Formula & Space group & System & lab value & Functional & Formation energy [eV/atom] \\
\hline
AgPSe & Pnma & - & - & r²SCAN+rVV10 & -0.06 \\
WTm$_{6}$O$_{12}$ & R$\bar{3}$ & - & - & r²SCAN+rVV10 & -3.79 \\
La$_{2}$CaTe$_{4}$ & P2/m & - & - & r²SCAN+rVV10 & -1.81 \\
La2O2Te & I4/mmm & no spin & - & r²SCAN & -3.30 \\
Zn$_{3}$Sb$_{2}$ & C2/m & - & Zn3Sb2 (phase not stated): formation enthalpy = -0.0632 eV/atom (298 K) & r²SCAN+rVV10 & -0.02 \\
Bi$_{8}$Ga$_{15}$OsP$_{8}$ & C2 & - & - & r²SCAN+rVV10 & -0.12 \\
Ge3AsTe4 & Imm2 & - & - & r²SCAN+rVV10 & 0.03 \\
Fe4AlSi3 & R3 & - & - & r²SCAN & -0.26 \\
Ti2CoNi5 & Cmcm & - & - & r²SCAN & -0.40 \\
inverse perovskite InLa$_{3}$O & - & - & - & r²SCAN+rVV10 & -1.63 \\
Sn(SO3)2 & Pa-3 & no spin & - & r²SCAN & -1.34 \\
cubic WSrO$_{3}$ & - & - & - & r²SCAN & -2.57 \\
CdPrCsTe$_{3}$ & Cmcm & - & - & HSE06+D3 & -1.28 \\
A15 Mo$_{3}$Ge & Pm$\bar{3}$n & - & formation enthalpy = -21 kJ/mol & r²SCAN & -0.15 \\
orthorhombic SrPbO3 & Pnma & - & formation enthalpy = -949.4 kJ/mol (powder, 298.15 K, isoperibol solution calorimetry in 6M HCl) & HSE & -1.71 \\
Ba$_{5}$Sb$_{4}$ & Cmce & - & - & r²SCAN+rVV10 & -1.32 \\